First-principles data

In2Ga2Te5S (Cm)
functional: r²SCAN+D3(BJ)
m_e*: 0.19 m₀

Cu (Fm-3m)
functional: TM
D(E) averaged from about 0.4 eV below to about 0.4 eV above E_F: 0.298 states/eV per atom

MnCu2Ga (Fm-3m), (110) surface, 8.3 Å film
functional: BEEF-vdW
D(E) averaged from about 0.2 eV below to about 0.2 eV above E_F: 0.450 states/eV per atom
largest atomic spin magnetic moment: 3.916 Bohr magnetons

BaSrSn2Se4 (P2/m), Bi substituting for Se (next to 1 Ba, 3 Sn and 2 Sr), 1 in 16
functional: HSE06
computed width of the largest electronic gap close to E_F: 0.914 eV
computed energy gap between occupied and unoccupied states: 0.000 eV

AgBi3S5 (Cm)
functional: r2SCAN
a: 13.58 Å
unit-cell edge length b: 12.11 Å
unit-cell parameter c: 16.57 Å

Ti4Nb3N7 (C2/m), neutral nitrogen vacancy defect (site 2 of 4), 42-site supercell
functional: HSE06
D(E) averaged from about 0.4 eV below to about 0.4 eV above E_F: 0.299 states/eV per atom

NaDySe2 (R-3m), (11-20) surface, 4.1 Å film
functional: HSE06
largest atomic spin magnetic moment: 4.945 Bohr magnetons

Hf3TiSe8 (R-3m), neutral Se interstitial, 24-atom cell
functional: HSE06+D3(BJ)
remark: doubtful: the cell, or its vacuum, may be too small for this result
computed width of the largest electronic gap close to E_F: 0.630 eV
computed energy gap between occupied and unoccupied states: 0.630 eV

MnSn4Te5 (I4), neutral tellurium vacancy defect (next to 1 Mn and 5 Sn), 30-site supercell
functional: HISS
remark: not the ground state; doubtful: the moment doesn't fit the electron count, so bands are partly filled on this k-mesh
computed energy gap between occupied and unoccupied states: 0.000 eV
net μ_spin per cell: 14.45 Bohr magnetons
largest atomic spin magnetic moment: 4.688 Bohr magnetons

Y3Bi2S(10-10) surface (P-3m1), film thickness 14.6 Å
functional: r²SCAN+SOC
remark: doubtful: it includes the strain energy of another functional's geometry
surface energy: 1.17 J m⁻²

GdMnSi (P4/nmm)
functional: PBEsol+DMFT
largest persistent d-electron local moment in the paramagnet: 1.931 Bohr magnetons
largest instantaneous d-shell magnetic moment: 2.616 Bohr magnetons

Zr4ZnInC2 (P-6m2), (11-20) surface, 8.3 Å film
functional: r2SCAN
D(E) averaged from about 0.2 eV below to about 0.2 eV above E_F: 0.656 states/eV per atom

V5Ga2Si (I4/mcm)
functional: PBEsol
bulk modulus B: 184 GPa

Sc2Ti2N3 (P-1)
functional: r2SCAN
D(E) averaged from about 0.4 eV below to about 0.4 eV above E_F: 0.394 states/eV per atom

CaBi2ZrO6 (R3), tin-for-bismuth substitution (site 2 of 2), 1/8 substitution
functional: HSE06
computed width of the largest electronic gap close to E_F: 1.786 eV
computed energy gap between occupied and unoccupied states: 1.413 eV
net μ_spin per cell: 1 Bohr magnetons
largest atomic spin magnetic moment: 0.195 Bohr magnetons

HfZrSn (P4/nmm)
functional: MACE-MPA-0 (machine-learned potential)
remark: without LO-TO splitting
ω_max(Γ): 168 cm-1

LaYGeSe (R3m), antimony-for-germanium substitution, 1/7 substitution
functional: vdW-DF3-opt2
remark: doubtful: it includes the strain energy of another functional's geometry
ΔE_sub: -0.78 eV

ZnAl(100) surface (P4/nmm), film thickness 4.2 Å
functional: PBEsol
D(E) averaged from about 0.2 eV below to about 0.2 eV above E_F: 0.503 states/eV per atom

ScPt2In (P4/mmm)
functional: r2SCAN
ΔE_f: -0.99 eV/atom

ordered Mg0.25Cd0.75O (Cmmm), neutral hydrogen at an interstitial site, 32-site supercell
functional: PBEsol
computed energy gap between occupied and unoccupied states: 0.000 eV

hexagonal gallium(II) telluride (P6_3/mmc), silicon-for-tellurium substitution, 6.25% Si doping
functional: HSE06+D3(BJ)
computed width of the largest electronic gap close to E_F: 0.793 eV
computed energy gap between occupied and unoccupied states: 0.793 eV
measured: GaTe (P63/mmc): smallest direct gap = 1.45 eV (film, optical transmission)

CdZn2SSe2(100) surface (I-4m2), film thickness 8.0 Å
functional: HSE06
surface energy: 0.34 J m⁻²

LiH3O2 (C2/m), neutral oxygen vacancy defect (4-fold site), 48-atom supercell, referenced to the pure elements
functional: r²SCAN+D4
remark: doubtful: it includes the strain energy of another functional's geometry
formation energy: 4.06 eV

Hf4InC2Sb(11-20) surface (P-6m2), film thickness 8.3 Å
functional: r2SCAN
work function φ: 3.71 eV